Simulation summary

* W2SSe3 (Pmm2, #25): rev-vdW-DF2 average volume per atom 20.0 Å3/atom
* TiGe3O8 (C2/m, #12), +1% biaxial strain in the (010) plane: PET-OMAD-S+D3(BJ) (machine-learned potential) average volume per atom 9.7 Å3/atom
* Al3NPSb (Cm, #8): LDA average volume per atom 18.1 Å3/atom
* fluorite-type ScH2 (Fm-3m): PET-OMAD-S (machine-learned potential) average volume per atom 8.8 Å3/atom; vs measured: volume 9.12 Å³/atom (diffraction)
* AuScTe2 (P-6m2, #187), at 2 GPa: LDA average volume per atom 29.8 Å3/atom
* SnSi4C3Ge2 (P3m1, #156), at 5 GPa: PET-MAD-S 1.6 (machine-learned potential) average volume per atom 14.7 Å3/atom
* Sc3In2N5 (I4/mmm, #139), -2% biaxial strain in the (001) plane: PBE average volume per atom 11.8 Å3/atom
* Sc5Si3 (P6_3/mcm, #193): PET-OMat-S (machine-learned potential) average volume per atom 19.6 Å3/atom
* Ga3AlN4 (Cm, #8), +1% biaxial strain in the (100) plane: GFN1-xTB (tight binding) average volume per atom 13.0 Å3/atom
* As2Se3 (C2/m, #12), +2% uniaxial strain along [001]: CHGNet 0.3.0+D3(BJ) (machine-learned potential) (remark: doubtful: it relaxed to a cell whose proportions differ from the given one's by over 8%) average volume per atom 22.8 Å3/atom; vs measured: unstrained As2Se3 (C2/m): volume 23.13 Å³/atom (diffraction)
* Li2ZrWO6 (R3, #146), -1.5% biaxial strain in the (0001) plane: PBE average volume per atom 10.8 Å3/atom
* PbMgS2 (P3m1): LDA average volume per atom 27.0 Å3/atom